Relaxed structures from a DFT study of Ce on Mo's site in MoSe2 (P63/mmc)

They can include metastable forms and reference structures, such as a clean host or a free molecule. Learned potentials proposed many of the starting structures, and made any amorphous part.

A periodic cell (CeMo17Se36), relaxed in r2SCAN+rVV10 with forces of up to 0.11 eV/Å left:
54
Lattice="9.916 0 0 4.958 8.5875 0 0 0 13.0926" pbc="T T T"
Se 1.819 0.86 1.527
Se 8.086 0.854 1.506
Se 9.918 4.012 1.528
Se 4.957 0.951 1.608
Se 3.308 3.822 1.635
Se 6.628 3.821 1.635
Se 4.966 6.698 1.635
Se 8.285 6.693 1.594
Se 11.561 6.685 1.606
Mo 3.34 1.887 3.272
Mo 6.554 1.889 3.273
Ce 9.886 1.891 3.265
Mo 4.965 4.776 3.274
Mo 8.264 4.843 3.273
Mo 11.568 4.815 3.273
Mo 6.674 7.597 3.272
Mo 9.914 7.632 3.273
Mo 13.173 7.593 3.273
Se 4.957 0.95 4.938
Se 3.308 3.82 4.91
Se 6.629 3.819 4.911
Se 4.968 6.699 4.91
Se 11.561 6.683 4.94
Se 1.813 0.862 5.011
Se 8.094 0.855 5.033
Se 9.917 4.005 5.014
Se 8.285 6.692 4.952
Se 3.305 1.905 8.156
Se 6.611 1.906 8.157
Se 9.917 1.906 8.157
Se 4.957 4.769 8.155
Se 8.262 4.768 8.157
Se 11.57 4.769 8.155
Se 6.612 7.633 8.159
Se 9.918 7.633 8.157
Se 13.221 7.631 8.157
Mo 1.658 0.959 9.816
Mo 4.963 0.959 9.813
Mo 8.268 0.959 9.814
Mo 3.311 3.821 9.814
Mo 6.614 3.821 9.814
Mo 9.922 3.822 9.812
Mo 4.963 6.682 9.813
Mo 8.268 6.684 9.814
Mo 11.574 6.684 9.814
Se 3.305 1.909 11.473
Se 6.609 1.909 11.471
Se 9.915 1.91 11.472
Se 4.956 4.771 11.472
Se 8.263 4.772 11.469
Se 11.567 4.773 11.471
Se 6.609 7.634 11.471
Se 9.917 7.635 11.471
Se 13.22 7.634 11.471

A periodic cell (CeMo17Se36, atomic moments summing to 1.7 μB), relaxed in r2SCAN+rVV10 with forces of up to 0.21 eV/Å left:
54
Lattice="9.916 0 0 4.958 8.5875 0 0 0 13.0926" pbc="T T T"
Se 1.837 0.854 1.512
Se 8.099 0.861 1.514
Se 9.922 4.033 1.514
Se 4.971 0.938 1.563
Se 3.273 3.802 1.632
Se 6.624 3.816 1.638
Se 4.96 6.686 1.637
Se 8.284 6.697 1.595
Se 11.559 6.706 1.566
Mo 3.396 1.859 3.271
Mo 6.528 1.871 3.271
Ce 9.919 1.911 3.27
Mo 4.936 4.754 3.271
Mo 8.258 4.846 3.272
Mo 11.569 4.876 3.271
Mo 6.665 7.59 3.271
Mo 9.927 7.642 3.271
Mo 13.154 7.58 3.271
Se 3.274 3.801 4.91
Se 6.624 3.815 4.903
Se 4.961 6.686 4.905
Se 8.284 6.696 4.947
Se 1.836 0.855 5.027
Se 4.972 0.937 4.979
Se 8.101 0.86 5.027
Se 9.921 4.032 5.029
Se 11.56 6.705 4.976
Se 3.305 1.907 8.159
Se 6.611 1.908 8.159
Se 9.917 1.907 8.157
Se 4.957 4.769 8.155
Se 8.26 4.769 8.159
Se 11.569 4.77 8.158
Se 6.609 7.632 8.16
Se 9.916 7.633 8.159
Se 13.222 7.633 8.157
Mo 1.657 0.958 9.816
Mo 4.963 0.959 9.816
Mo 8.269 0.959 9.815
Mo 3.311 3.821 9.815
Mo 6.612 3.821 9.816
Mo 9.921 3.822 9.814
Mo 4.961 6.68 9.814
Mo 8.266 6.683 9.815
Mo 11.574 6.684 9.814
Se 3.305 1.909 11.473
Se 6.61 1.909 11.473
Se 9.915 1.909 11.473
Se 4.956 4.77 11.475
Se 8.261 4.77 11.47
Se 11.568 4.772 11.471
Se 6.607 7.632 11.471
Se 9.916 7.633 11.471
Se 13.221 7.633 11.471

A periodic cell (CeMo17Se36, charge +2), relaxed in r2SCAN+rVV10:
54
Lattice="9.916 0 0 4.958 8.5875 0 0 0 13.0926" pbc="T T T"
Se 1.794 0.858 1.539
Se 8.095 0.854 1.518
Se 9.906 4.03 1.507
Se 8.286 6.702 1.546
Se 4.969 0.929 1.556
Se 3.304 3.807 1.624
Se 6.661 3.798 1.627
Se 4.966 6.674 1.634
Se 11.567 6.694 1.589
Mo 3.39 1.844 3.244
Mo 11.571 4.838 3.244
Mo 6.501 1.878 3.28
Ce 9.88 1.942 3.278
Mo 4.985 4.738 3.265
Mo 8.234 4.913 3.28
Mo 6.695 7.559 3.27
Mo 9.903 7.635 3.262
Mo 13.178 7.586 3.271
Se 3.281 3.806 4.883
Se 6.647 3.805 4.924
Se 4.959 6.677 4.904
Se 11.559 6.683 4.936
Se 1.801 0.851 4.993
Se 4.938 0.932 4.972
Se 8.083 0.858 5.029
Se 9.899 4.047 5.027
Se 8.288 6.717 4.984
Se 3.306 1.905 8.175
Se 6.609 1.907 8.178
Se 9.917 1.906 8.171
Se 4.959 4.768 8.177
Se 8.262 4.768 8.179
Se 11.571 4.766 8.175
Se 6.61 7.629 8.18
Se 9.917 7.634 8.178
Se 13.224 7.63 8.174
Mo 1.657 0.959 9.829
Mo 4.962 0.96 9.831
Mo 8.269 0.958 9.826
Mo 3.311 3.817 9.829
Mo 6.614 3.82 9.832
Mo 9.922 3.821 9.826
Mo 4.962 6.683 9.831
Mo 8.269 6.682 9.829
Mo 11.575 6.682 9.826
Se 3.302 1.907 11.482
Se 6.612 1.908 11.478
Se 9.914 1.91 11.48
Se 4.952 4.769 11.482
Se 8.265 4.77 11.476
Se 11.568 4.772 11.478
Se 6.608 7.636 11.479
Se 9.919 7.633 11.475
Se 13.219 7.635 11.477

A periodic cell (CeMo17Se36, charge +2, atomic moments summing to 1.7 μB), relaxed in r2SCAN+rVV10:
54
Lattice="9.916 0 0 4.958 8.5875 0 0 0 13.0926" pbc="T T T"
Se 1.824 0.855 1.51
Se 8.101 0.856 1.509
Se 9.919 4.014 1.513
Se 4.967 0.941 1.572
Se 3.292 3.807 1.631
Se 6.629 3.81 1.634
Se 4.963 6.694 1.63
Se 8.293 6.692 1.583
Se 11.557 6.691 1.572
Mo 3.386 1.868 3.272
Mo 6.522 1.871 3.276
Ce 9.91 1.905 3.268
Mo 4.953 4.767 3.271
Mo 8.254 4.862 3.274
Mo 11.574 4.861 3.271
Mo 6.685 7.579 3.268
Mo 9.922 7.64 3.272
Mo 13.144 7.575 3.267
Se 3.289 3.814 4.912
Se 6.626 3.816 4.913
Se 4.96 6.699 4.908
Se 1.82 0.863 5.028
Se 4.961 0.944 4.973
Se 8.099 0.866 5.031
Se 9.915 4.017 5.029
Se 8.287 6.702 4.96
Se 11.558 6.699 4.97
Se 3.306 1.905 8.165
Se 6.61 1.906 8.165
Se 9.917 1.905 8.161
Se 4.957 4.768 8.162
Se 8.263 4.768 8.164
Se 11.569 4.768 8.163
Se 6.61 7.632 8.167
Se 9.915 7.633 8.166
Se 13.223 7.632 8.165
Mo 1.658 0.959 9.817
Mo 4.963 0.959 9.816
Mo 8.268 0.959 9.815
Mo 3.31 3.821 9.814
Mo 6.614 3.822 9.814
Mo 9.921 3.821 9.813
Mo 4.963 6.682 9.815
Mo 8.267 6.683 9.814
Mo 11.574 6.684 9.813
Se 3.303 1.91 11.467
Se 6.61 1.911 11.466
Se 9.914 1.911 11.469
Se 4.956 4.771 11.468
Se 8.261 4.771 11.463
Se 11.567 4.773 11.464
Se 6.608 7.634 11.465
Se 9.915 7.633 11.464
Se 13.219 7.634 11.464

A periodic cell (CeMo17Se36, charge -2), relaxed in r2SCAN+rVV10 with forces of up to 0.11 eV/Å left:
54
Lattice="9.916 0 0 4.958 8.5875 0 0 0 13.0926" pbc="T T T"
Se 1.81 0.868 1.482
Se 8.107 0.867 1.482
Se 9.918 3.993 1.481
Se 4.961 0.946 1.581
Se 3.3 3.814 1.625
Se 6.619 3.817 1.618
Se 4.962 6.689 1.619
Se 8.272 6.684 1.596
Se 11.562 6.686 1.584
Mo 3.347 1.876 3.258
Mo 6.556 1.888 3.258
Ce 9.905 1.9 3.257
Mo 4.959 4.772 3.258
Mo 8.26 4.812 3.258
Mo 11.561 4.819 3.257
Mo 6.646 7.604 3.259
Mo 9.916 7.632 3.258
Mo 13.179 7.594 3.258
Se 4.961 0.945 4.934
Se 3.3 3.814 4.891
Se 6.619 3.816 4.897
Se 4.961 6.687 4.9
Se 8.274 6.683 4.921
Se 11.562 6.684 4.931
Se 1.809 0.868 5.034
Se 8.106 0.862 5.034
Se 9.92 3.991 5.034
Se 3.306 1.908 8.146
Se 6.61 1.908 8.146
Se 9.916 1.908 8.144
Se 4.957 4.771 8.139
Se 8.26 4.769 8.145
Se 11.57 4.77 8.144
Se 6.608 7.631 8.145
Se 9.915 7.633 8.145
Se 13.222 7.633 8.144
Mo 1.658 0.957 9.805
Mo 4.963 0.958 9.807
Mo 8.269 0.958 9.805
Mo 3.313 3.821 9.806
Mo 6.611 3.821 9.806
Mo 9.921 3.822 9.805
Mo 4.961 6.678 9.806
Mo 8.266 6.682 9.805
Mo 11.574 6.683 9.805
Se 3.305 1.907 11.467
Se 6.612 1.907 11.468
Se 9.917 1.907 11.467
Se 4.958 4.769 11.473
Se 8.261 4.769 11.465
Se 11.57 4.77 11.466
Se 6.609 7.631 11.466
Se 9.916 7.63 11.467
Se 13.222 7.632 11.465

A periodic cell (CeMo17Se36, charge -1, atomic moments summing to 0.8 μB), relaxed in r2SCAN+rVV10:
54
Lattice="9.916 0 0 4.958 8.5875 0 0 0 13.0926" pbc="T T T"
Se 1.807 0.867 1.508
Se 8.099 0.863 1.505
Se 9.914 3.994 1.516
Se 4.952 0.952 1.601
Se 3.311 3.823 1.631
Se 6.628 3.819 1.63
Se 4.965 6.697 1.629
Se 8.283 6.693 1.589
Se 11.559 6.68 1.6
Mo 3.345 1.898 3.271
Mo 6.548 1.891 3.271
Ce 9.911 1.896 3.269
Mo 4.971 4.78 3.271
Mo 8.258 4.849 3.272
Mo 11.576 4.813 3.271
Mo 6.673 7.588 3.27
Mo 9.914 7.633 3.271
Mo 13.173 7.588 3.271
Se 4.952 0.951 4.941
Se 3.311 3.822 4.912
Se 6.627 3.818 4.912
Se 4.966 6.697 4.913
Se 11.561 6.679 4.942
Se 1.806 0.866 5.03
Se 8.101 0.862 5.035
Se 9.915 3.992 5.026
Se 8.283 6.693 4.953
Se 3.306 1.91 8.158
Se 6.609 1.91 8.158
Se 9.916 1.908 8.156
Se 4.958 4.771 8.152
Se 8.261 4.771 8.158
Se 11.57 4.771 8.157
Se 6.609 7.632 8.159
Se 9.916 7.634 8.156
Se 13.222 7.632 8.158
Mo 1.656 0.958 9.816
Mo 4.961 0.958 9.815
Mo 8.267 0.958 9.815
Mo 3.311 3.822 9.815
Mo 6.611 3.821 9.815
Mo 9.92 3.821 9.815
Mo 4.961 6.679 9.815
Mo 8.266 6.683 9.815
Mo 11.572 6.682 9.815
Se 3.306 1.91 11.473
Se 6.61 1.909 11.473
Se 9.916 1.909 11.475
Se 4.958 4.771 11.477
Se 8.261 4.771 11.471
Se 11.57 4.771 11.472
Se 6.609 7.631 11.472
Se 9.917 7.633 11.474
Se 13.222 7.631 11.472

A periodic cell (CeMo17Se36, charge +1, atomic moments summing to 0.8 μB), relaxed in r2SCAN+rVV10 with forces of up to 0.17 eV/Å left:
54
Lattice="9.916 0 0 4.958 8.5875 0 0 0 13.0926" pbc="T T T"
Se 1.852 0.845 1.521
Se 8.111 0.858 1.522
Se 9.927 4.024 1.525
Se 4.979 0.936 1.568
Se 3.286 3.802 1.633
Se 6.639 3.813 1.637
Se 4.974 6.693 1.64
Se 8.301 6.695 1.588
Se 11.571 6.699 1.571
Mo 3.401 1.86 3.272
Mo 6.54 1.869 3.27
Ce 9.933 1.903 3.278
Mo 4.952 4.755 3.269
Mo 8.269 4.854 3.27
Mo 11.577 4.869 3.271
Mo 6.689 7.584 3.273
Mo 9.935 7.637 3.271
Mo 13.162 7.58 3.273
Se 3.286 3.803 4.909
Se 6.637 3.816 4.899
Se 4.972 6.691 4.901
Se 1.849 0.847 5.026
Se 4.98 0.939 4.973
Se 8.106 0.857 5.024
Se 9.928 4.036 5.022
Se 8.3 6.698 4.954
Se 11.567 6.701 4.971
Se 3.305 1.902 8.16
Se 6.611 1.904 8.161
Se 9.917 1.902 8.16
Se 4.957 4.767 8.16
Se 8.261 4.766 8.161
Se 11.569 4.767 8.16
Se 6.611 7.631 8.163
Se 9.917 7.631 8.162
Se 13.221 7.63 8.161
Mo 1.658 0.959 9.818
Mo 4.963 0.958 9.816
Mo 8.268 0.958 9.816
Mo 3.31 3.82 9.815
Mo 6.614 3.821 9.817
Mo 9.922 3.82 9.812
Mo 4.962 6.681 9.814
Mo 8.268 6.683 9.815
Mo 11.574 6.684 9.815
Se 3.303 1.909 11.472
Se 6.609 1.908 11.471
Se 9.913 1.91 11.471
Se 4.955 4.77 11.471
Se 8.263 4.771 11.468
Se 11.564 4.772 11.47
Se 6.606 7.633 11.47
Se 9.916 7.634 11.469
Se 13.219 7.634 11.47

A periodic cell (CeMo37Se76, atomic moments summing to 1.7 μB), relaxed in r2SCAN+rVV10:
114
Lattice="-11.5687 -8.5875 0 -13.2214 5.725 0 -6.6107 0 -13.0926" pbc="T T T"
Se -16.323 -7.763 -11.564
Se -18.189 -4.537 -11.565
Se -8.447 0.843 -11.558
Se -24.769 -4.79 -11.482
Se -21.474 -4.781 -11.462
Se -26.362 -1.951 -11.501
Se -9.974 -1.963 -11.483
Se -23.121 -1.916 -11.481
Se -13.243 -1.939 -11.484
Se -19.858 -1.835 -11.486
Se -16.518 -1.83 -11.499
Se -24.815 0.928 -11.485
Se -14.874 0.943 -11.491
Se -11.635 0.926 -11.483
Se -21.505 0.973 -11.485
Se -18.191 0.974 -11.479
Se -19.836 3.826 -11.462
Se -16.473 3.756 -11.492
Se -14.916 -4.799 -11.446
Mo -14.745 -6.758 -9.818
Ce -18.164 -6.675 -9.82
Mo -26.412 -3.844 -9.818
Mo -23.126 -3.827 -9.819
Mo -13.239 -3.843 -9.818
Mo -19.867 -3.711 -9.819
Mo -16.529 -3.678 -9.818
Mo -24.769 -0.973 -9.818
Mo -11.609 -0.982 -9.819
Mo -8.34 -1.024 -9.819
Mo -21.499 -0.916 -9.818
Mo -18.184 -0.923 -9.818
Mo -14.87 -0.945 -9.818
Mo -23.177 1.875 -9.819
Mo -19.85 1.922 -9.819
Mo -16.509 1.882 -9.818
Mo -13.249 1.892 -9.819
Mo -10.008 1.871 -9.819
Mo -18.098 4.676 -9.819
Se -21.474 -4.781 -8.176
Se -14.915 -4.8 -8.19
Se -11.593 -4.797 -8.151
Se -9.974 -1.962 -8.155
Se -23.12 -1.916 -8.156
Se -13.242 -1.938 -8.152
Se -19.858 -1.836 -8.151
Se -11.634 0.926 -8.155
Se -21.504 0.973 -8.152
Se -18.191 0.974 -8.159
Se -19.837 3.826 -8.176
Se -13.2 3.797 -8.155
Se -16.324 -7.763 -8.073
Se -18.189 -4.538 -8.073
Se -26.361 -1.951 -8.135
Se -16.518 -1.829 -8.137
Se -8.447 0.843 -8.081
Se -14.874 0.943 -8.146
Se -16.473 3.756 -8.144
Se -18.178 -6.679 -4.937
Se -14.871 -6.678 -4.93
Se -11.568 -6.678 -4.927
Se -23.136 -3.815 -4.932
Se -19.834 -3.815 -4.932
Se -16.524 -3.815 -4.932
Se -13.221 -3.817 -4.931
Se -9.917 -3.816 -4.931
Se -21.485 -0.954 -4.931
Se -18.178 -0.954 -4.932
Se -14.872 -0.954 -4.93
Se -11.568 -0.953 -4.932
Se -8.262 -0.956 -4.932
Se -4.958 -0.957 -4.931
Se -19.831 1.91 -4.934
Se -16.526 1.908 -4.931
Se -13.221 1.909 -4.931
Se -9.918 1.911 -4.932
Se -14.874 4.772 -4.93
Mo -13.22 -7.633 -3.269
Mo -21.485 -4.769 -3.272
Mo -18.178 -4.77 -3.276
Mo -14.874 -4.77 -3.272
Mo -11.568 -4.77 -3.269
Mo -8.261 -4.769 -3.275
Mo -23.136 -1.907 -3.269
Mo -19.831 -1.907 -3.273
Mo -16.525 -1.908 -3.272
Mo -13.22 -1.908 -3.272
Mo -9.915 -1.907 -3.273
Mo -6.61 -1.91 -3.271
Mo -18.179 0.955 -3.273
Mo -14.873 0.955 -3.272
Mo -11.569 0.955 -3.272
Mo -8.262 0.955 -3.277
Mo -4.957 0.954 -3.275
Mo -16.526 3.817 -3.272
Mo -13.22 3.817 -3.274
Se -14.876 -6.678 -1.613
Se -11.568 -6.678 -1.607
Se -23.138 -3.818 -1.613
Se -19.831 -3.816 -1.615
Se -16.527 -3.817 -1.613
Se -13.223 -3.815 -1.612
Se -9.912 -3.815 -1.614
Se -6.611 -3.818 -1.613
Se -21.482 -0.951 -1.614
Se -18.178 -0.954 -1.615
Se -14.874 -0.954 -1.613
Se -11.568 -0.954 -1.613
Se -8.263 -0.953 -1.616
Se -4.957 -0.953 -1.613
Se -16.527 1.908 -1.614
Se -13.221 1.91 -1.613
Se -9.915 1.908 -1.616
Se -6.611 1.909 -1.617
Se -14.873 4.768 -1.613

A periodic cell (CeMo37Se76, charge -2), relaxed in r2SCAN+rVV10:
114
Lattice="-11.5687 -8.5875 0 -13.2214 5.725 0 -6.6107 0 -13.0926" pbc="T T T"
Se -16.349 -7.739 -11.581
Se -18.181 -4.562 -11.584
Se -8.444 0.849 -11.581
Se -24.771 -4.78 -11.481
Se -21.472 -4.778 -11.461
Se -14.891 -4.783 -11.46
Se -9.965 -1.95 -11.486
Se -26.387 -1.93 -11.485
Se -23.115 -1.912 -11.482
Se -16.518 -1.854 -11.486
Se -13.241 -1.925 -11.481
Se -19.847 -1.849 -11.485
Se -24.807 0.933 -11.481
Se -11.624 0.934 -11.484
Se -21.498 0.976 -11.482
Se -18.185 0.975 -11.481
Se -14.875 0.953 -11.492
Se -19.836 3.831 -11.461
Se -16.485 3.778 -11.485
Ce -18.18 -6.678 -9.821
Mo -14.79 -6.706 -9.819
Mo -26.413 -3.835 -9.82
Mo -23.125 -3.82 -9.82
Mo -13.233 -3.831 -9.82
Mo -19.856 -3.731 -9.82
Mo -16.506 -3.731 -9.82
Mo -24.761 -0.974 -9.82
Mo -11.602 -0.975 -9.82
Mo -8.331 -1.022 -9.82
Mo -21.488 -0.918 -9.82
Mo -18.182 -0.921 -9.82
Mo -14.872 -0.931 -9.82
Mo -23.173 1.888 -9.82
Mo -19.84 1.92 -9.82
Mo -16.508 1.891 -9.82
Mo -13.247 1.898 -9.82
Mo -10.003 1.885 -9.82
Mo -18.119 4.706 -9.82
Se -21.471 -4.778 -8.18
Se -14.891 -4.782 -8.179
Se -11.585 -4.792 -8.158
Se -9.965 -1.95 -8.155
Se -26.386 -1.93 -8.155
Se -23.115 -1.912 -8.158
Se -16.517 -1.854 -8.155
Se -13.24 -1.925 -8.159
Se -19.846 -1.849 -8.155
Se -11.623 0.934 -8.156
Se -21.497 0.976 -8.158
Se -18.184 0.975 -8.159
Se -19.836 3.831 -8.179
Se -16.485 3.778 -8.155
Se -13.202 3.807 -8.158
Se -16.35 -7.738 -8.059
Se -18.181 -4.563 -8.058
Se -8.443 0.849 -8.06
Se -14.875 0.952 -8.148
Se -18.179 -6.679 -4.94
Se -14.871 -6.677 -4.933
Se -11.568 -6.679 -4.929
Se -23.136 -3.815 -4.933
Se -19.836 -3.816 -4.933
Se -16.524 -3.815 -4.935
Se -13.22 -3.817 -4.934
Se -9.917 -3.817 -4.933
Se -21.485 -0.954 -4.933
Se -18.18 -0.954 -4.934
Se -14.872 -0.954 -4.933
Se -11.568 -0.954 -4.934
Se -8.261 -0.957 -4.933
Se -4.959 -0.956 -4.933
Se -19.831 1.909 -4.935
Se -16.527 1.909 -4.933
Se -13.221 1.909 -4.935
Se -9.917 1.912 -4.933
Se -14.875 4.772 -4.934
Mo -13.221 -7.633 -3.27
Mo -21.486 -4.769 -3.27
Mo -18.179 -4.769 -3.277
Mo -14.874 -4.769 -3.274
Mo -11.568 -4.77 -3.269
Mo -8.261 -4.769 -3.275
Mo -23.136 -1.908 -3.269
Mo -19.832 -1.907 -3.273
Mo -16.526 -1.908 -3.274
Mo -13.22 -1.908 -3.273
Mo -9.915 -1.908 -3.273
Mo -6.609 -1.91 -3.27
Mo -18.18 0.955 -3.273
Mo -14.873 0.955 -3.273
Mo -11.569 0.954 -3.274
Mo -8.263 0.954 -3.277
Mo -4.957 0.955 -3.277
Mo -16.526 3.817 -3.273
Mo -13.22 3.816 -3.276
Se -14.876 -6.677 -1.614
Se -11.568 -6.679 -1.606
Se -23.14 -3.818 -1.611
Se -19.83 -3.816 -1.612
Se -16.527 -3.817 -1.613
Se -13.224 -3.815 -1.612
Se -9.912 -3.816 -1.612
Se -6.61 -3.818 -1.61
Se -21.482 -0.951 -1.612
Se -18.178 -0.954 -1.613
Se -14.873 -0.953 -1.614
Se -11.568 -0.954 -1.612
Se -8.262 -0.953 -1.614
Se -4.956 -0.952 -1.612
Se -16.526 1.909 -1.613
Se -13.22 1.909 -1.612
Se -9.915 1.907 -1.614
Se -6.61 1.909 -1.618
Se -14.872 4.768 -1.613

A periodic cell (CeMo37Se76, charge -1, atomic moments summing to 0.8 μB), relaxed in r2SCAN+rVV10:
114
Lattice="-11.5687 -8.5875 0 -13.2214 5.725 0 -6.6107 0 -13.0926" pbc="T T T"
Se -16.327 -7.751 -11.565
Se -18.172 -4.559 -11.561
Se -8.449 0.836 -11.561
Se -24.757 -4.784 -11.482
Se -21.457 -4.786 -11.457
Se -14.878 -4.79 -11.459
Se -9.964 -1.966 -11.485
Se -26.364 -1.937 -11.482
Se -23.102 -1.918 -11.482
Se -16.502 -1.851 -11.484
Se -13.232 -1.935 -11.481
Se -19.838 -1.84 -11.484
Se -24.796 0.925 -11.481
Se -14.865 0.946 -11.494
Se -11.63 0.924 -11.483
Se -21.486 0.972 -11.482
Se -18.176 0.972 -11.481
Se -19.825 3.826 -11.459
Se -16.466 3.764 -11.482
Ce -18.166 -6.694 -9.819
Mo -14.772 -6.716 -9.818
Mo -26.398 -3.843 -9.818
Mo -23.109 -3.827 -9.818
Mo -13.224 -3.841 -9.818
Mo -19.84 -3.718 -9.818
Mo -16.495 -3.73 -9.819
Mo -24.744 -0.978 -9.818
Mo -11.596 -0.984 -9.819
Mo -8.332 -1.032 -9.819
Mo -21.481 -0.921 -9.818
Mo -18.171 -0.922 -9.819
Mo -14.857 -0.933 -9.819
Mo -23.162 1.877 -9.818
Mo -19.829 1.918 -9.819
Mo -16.497 1.88 -9.819
Mo -13.243 1.897 -9.819
Mo -10.007 1.865 -9.819
Mo -18.098 4.695 -9.819
Se -21.457 -4.786 -8.181
Se -14.878 -4.79 -8.177
Se -11.574 -4.8 -8.155
Se -9.964 -1.966 -8.153
Se -26.364 -1.937 -8.154
Se -23.102 -1.918 -8.155
Se -16.502 -1.851 -8.154
Se -13.231 -1.935 -8.156
Se -19.838 -1.84 -8.153
Se -11.629 0.924 -8.154
Se -21.486 0.972 -8.155
Se -18.175 0.973 -8.156
Se -19.826 3.826 -8.179
Se -16.466 3.764 -8.154
Se -13.188 3.803 -8.155
Se -16.328 -7.751 -8.072
Se -18.171 -4.56 -8.077
Se -8.449 0.836 -8.078
Se -14.865 0.946 -8.143
Se -18.179 -6.678 -4.938
Se -14.871 -6.678 -4.932
Se -11.568 -6.679 -4.929
Se -23.136 -3.815 -4.932
Se -19.834 -3.815 -4.932
Se -16.524 -3.815 -4.933
Se -13.22 -3.817 -4.932
Se -9.917 -3.817 -4.931
Se -21.485 -0.954 -4.931
Se -18.179 -0.955 -4.933
Se -14.873 -0.954 -4.932
Se -11.568 -0.953 -4.933
Se -8.262 -0.956 -4.933
Se -4.958 -0.956 -4.933
Se -19.831 1.91 -4.934
Se -16.527 1.908 -4.932
Se -13.221 1.909 -4.932
Se -9.918 1.911 -4.933
Se -14.875 4.772 -4.933
Mo -13.221 -7.633 -3.269
Mo -21.485 -4.769 -3.271
Mo -18.179 -4.769 -3.275
Mo -14.873 -4.77 -3.272
Mo -11.568 -4.77 -3.269
Mo -8.261 -4.769 -3.274
Mo -23.136 -1.907 -3.269
Mo -19.831 -1.907 -3.272
Mo -16.525 -1.908 -3.273
Mo -13.22 -1.908 -3.272
Mo -9.915 -1.908 -3.273
Mo -6.609 -1.909 -3.271
Mo -18.179 0.954 -3.274
Mo -14.873 0.955 -3.272
Mo -11.569 0.955 -3.272
Mo -8.263 0.955 -3.276
Mo -4.957 0.954 -3.276
Mo -16.526 3.817 -3.273
Mo -13.221 3.817 -3.274
Se -14.877 -6.678 -1.613
Se -11.569 -6.679 -1.607
Se -23.139 -3.818 -1.611
Se -19.831 -3.816 -1.612
Se -16.526 -3.817 -1.612
Se -13.223 -3.815 -1.611
Se -9.913 -3.815 -1.612
Se -6.61 -3.817 -1.612
Se -21.482 -0.951 -1.612
Se -18.178 -0.954 -1.613
Se -14.874 -0.954 -1.613
Se -11.568 -0.954 -1.612
Se -8.263 -0.953 -1.614
Se -4.957 -0.953 -1.613
Se -16.527 1.908 -1.613
Se -13.222 1.91 -1.612
Se -9.916 1.908 -1.614
Se -6.611 1.909 -1.617
Se -14.874 4.769 -1.613

A periodic cell (CeMo17Se36, net moment 2 μB), relaxed in HSE06 with forces of up to 0.12 eV/Å left:
54
Lattice="9.916 0 0 4.958 8.5875 0 0 0 13.0926" pbc="T T T"
Se 1.825 0.854 1.536
Se 8.101 0.859 1.541
Se 9.916 4.028 1.545
Se 4.966 0.936 1.591
Se 4.959 6.679 1.649
Se 8.28 6.707 1.605
Se 11.561 6.708 1.591
Se 3.277 3.805 1.662
Se 6.63 3.812 1.66
Mo 3.394 1.855 3.27
Mo 6.526 1.865 3.27
Ce 9.922 1.891 3.27
Mo 4.951 4.754 3.271
Mo 8.255 4.877 3.271
Mo 11.564 4.884 3.271
Mo 6.653 7.575 3.27
Mo 9.923 7.638 3.271
Mo 13.173 7.578 3.27
Se 3.277 3.804 4.879
Se 6.63 3.811 4.881
Se 4.96 6.678 4.892
Se 8.28 6.706 4.937
Se 1.826 0.854 5.003
Se 4.966 0.935 4.95
Se 8.102 0.858 5
Se 9.916 4.026 4.997
Se 11.562 6.707 4.95
Se 3.307 1.91 8.181
Se 6.611 1.91 8.181
Se 9.917 1.909 8.178
Se 4.958 4.77 8.177
Se 8.261 4.771 8.181
Se 11.571 4.772 8.181
Se 6.609 7.633 8.182
Se 9.916 7.635 8.181
Se 13.223 7.634 8.181
Mo 1.657 0.959 9.816
Mo 4.962 0.959 9.816
Mo 8.269 0.959 9.815
Mo 3.311 3.822 9.815
Mo 6.612 3.821 9.816
Mo 9.92 3.821 9.815
Mo 4.962 6.68 9.815
Mo 8.267 6.683 9.815
Mo 11.573 6.684 9.815
Se 8.262 4.772 11.449
Se 11.57 4.772 11.449
Se 6.609 7.632 11.45
Se 9.917 7.634 11.45
Se 13.223 7.633 11.449
Se 3.307 1.91 11.45
Se 6.611 1.91 11.45
Se 9.917 1.91 11.452
Se 4.958 4.771 11.454

A periodic cell (CeMo17Se36, charge -1, net moment 1 μB), relaxed in HSE06 with forces of up to 0.14 eV/Å left:
54
Lattice="9.916 0 0 4.958 8.5875 0 0 0 13.0926" pbc="T T T"
Se 1.815 0.862 1.52
Se 8.089 0.858 1.534
Se 9.912 4.01 1.533
Se 4.941 0.946 1.616
Se 4.963 6.69 1.649
Se 8.279 6.705 1.604
Se 11.56 6.68 1.621
Se 3.312 3.823 1.651
Se 6.638 3.813 1.659
Mo 3.346 1.901 3.27
Mo 6.528 1.871 3.271
Ce 9.932 1.89 3.27
Mo 4.976 4.771 3.27
Mo 11.579 4.81 3.27
Mo 8.264 4.874 3.271
Mo 6.658 7.583 3.27
Mo 9.91 7.63 3.271
Mo 13.181 7.589 3.27
Se 4.941 0.945 4.925
Se 3.312 3.822 4.89
Se 6.638 3.812 4.882
Se 4.964 6.69 4.891
Se 8.279 6.705 4.937
Se 11.561 6.679 4.92
Se 1.815 0.861 5.019
Se 8.09 0.857 5.006
Se 9.913 4.008 5.008
Se 3.306 1.91 8.179
Se 6.609 1.91 8.179
Se 9.916 1.909 8.177
Se 4.959 4.772 8.175
Se 8.261 4.772 8.18
Se 11.57 4.771 8.179
Se 6.609 7.633 8.18
Se 9.916 7.635 8.178
Se 13.222 7.633 8.179
Mo 1.657 0.959 9.816
Mo 4.962 0.959 9.816
Mo 8.268 0.959 9.815
Mo 3.312 3.822 9.815
Mo 6.612 3.822 9.816
Mo 9.92 3.821 9.815
Mo 4.962 6.681 9.815
Mo 8.267 6.684 9.816
Mo 11.573 6.683 9.815
Se 3.306 1.91 11.453
Se 6.61 1.909 11.452
Se 9.916 1.909 11.454
Se 4.959 4.771 11.455
Se 8.262 4.771 11.451
Se 11.57 4.772 11.451
Se 6.609 7.632 11.451
Se 9.917 7.634 11.452
Se 13.222 7.632 11.451
